Calculated properties

Co2Ni (I4/mmm), (110) surface, 8.6 Å film by r2SCAN -> magnetization M 1.50 μB/atom
chalcopyrite copper gallium diselenide (I-42d, No. 122), substitutional As on the Ga site (As_Ga), substituted fraction x = 1/8 by HSE06 -> calculated largest energy gap near the Fermi level 1.121 eV, calculated energy gap between occupied and unoccupied states 1.121 eV; vs experimental value: undoped CuGaSe2 (chalcopyrite, I-42d): band gap 1.68 eV (300 K)
Co3Ag2Cu3 (Cm, No. 8), neutral Cu vacancy (V_Cu) (next to 3 Ag, 5 Co and 4 Cu), 24-atom supercell, referenced to the pure elements by PBEsol -> defect formation energy 1.34 eV
ordered Ga0.125Al0.875P (P3m1, No. 156), neutral P vacancy (V_P) (site 4 of 8), 64-atom supercell, referenced to the pure elements by r2SCAN -> defect formation energy 4.55 eV
NaCl-type plutonium monoselenide, substitutional Ta on the Pu site (Ta_Pu), substituted fraction x = 1/16 by PBEsol -> electronic density of states near the Fermi level (within about 0.4 eV) 2.803 states/eV per atom, spin polarization near E_F 89.36 %, net magnetic moment of the simulation cell (spin only) 85.8 Bohr magnetons, largest local magnetic moment (spin contribution) 5.071 Bohr magnetons
Ti3ZnN (P63/mmc, No. 194), neutral H interstitial defect (H_i), 30-atom supercell, referenced to the pure elements by r2SCAN -> defect formation energy -0.20 eV
Nb3Au2, (110) film, thickness ≈ 10 Å, Ti substituted for the outermost Nb by HSE06 -> electronic density of states near the Fermi level (within about 0.2 eV) 0.538 states/eV per atom, spin polarization near E_F 11.26 %, largest local magnetic moment (spin contribution) 1.439 Bohr magnetons
digallium pentatelluride (Ga2Te5) (I4/m, No. 87) by PBEsol -> calculated bandgap 0.73 eV; vs experimental value: Ga2Te5 (I4/m): smallest direct gap 1.36 eV (film, optical absorption corrected for scattering)